According to rev-vdW-DF2, La3CuSiS7 in P63 has a formation energy of -1.75 eV/atom.

According to r²SCAN, tetragonal RhRu2O6 in P42/mnm has a formation energy of -1.14 eV/atom.

At the r²SCAN level, orthorhombic BaSrY2S5 in Pbam shows a formation energy of -2.43 eV/atom.

According to r²SCAN, monoclinic LiHf2O3(BO3) in Pc has a formation energy of -3.22 eV/atom.

At the r²SCAN level, orthorhombic Sc4B in Cmcm shows a formation energy of -0.11 eV/atom.

At the r²SCAN level, hexagonal Ta6PdC5 in P63/mmc shows a formation energy of -0.64 eV/atom.

At the r²SCAN level, ScIr2 in R32 (no spin) shows a formation energy of -0.81 eV/atom. When ScIr2 (Fd-3m) is measured, the formation enthalpy is -198.9 kJ/mol (powder, direct synthesis calorimetry).

According to r2SCAN+rVV10, monoclinic Si2CO2 in C2 has a formation energy of -1.88 eV/atom.

At the r²SCAN level, rhombohedral Pd2HfO5 in R-3m shows a formation energy of -1.44 eV/atom.

At the r2SCAN+U level, BaFe2TiO6 in C2 shows a formation energy of -2.52 eV/atom.

At the r2SCAN+rVV10 level, rhombohedral MnSc2HfSe6 in R3 shows a formation energy of -1.63 eV/atom.

At the r2SCAN+rVV10 level, monoclinic B8O3S6 in C2 shows a formation energy of -1.08 eV/atom.

At the r²SCAN level, orthorhombic Y5Co22Al3 in Cmmm shows a formation energy of -0.17 eV/atom.

At the r²SCAN level, tetragonal CdGa2SnP4 in I-4 shows a formation energy of -0.33 eV/atom.

According to r²SCAN, trigonal Nb4V3Mn11 in P-3m1 has a formation energy of 0.01 eV/atom.

At the HSE level, KGaTe2 in I213 shows a formation energy of -0.63 eV/atom.

At the r²SCAN level, tetragonal TiMnH in P4/nmm shows a formation energy of -0.30 eV/atom.

According to r2SCAN+U+rVV10, SnVF4 in P21/c has a formation energy of -2.68 eV/atom.

At the r2SCAN+rVV10 level, hexagonal NiRh4Bi5 in P63/mmc shows a formation energy of -0.16 eV/atom.

At the r²SCAN level, monoclinic AlSi3N5 in P21/m shows a formation energy of -1.30 eV/atom.

According to r²SCAN, HoTi3Sn in P4/nmm has a formation energy of -0.35 eV/atom.

At the r2SCAN+rVV10 level, monoclinic Nb2SeO6 in P2 shows a formation energy of -2.38 eV/atom.

At the r²SCAN level, cubic Li2CdSn in Fm-3m shows a formation energy of -0.32 eV/atom.

According to r²SCAN, tetragonal CrMn2Pd in I-4m2 has a formation energy of -0.22 eV/atom.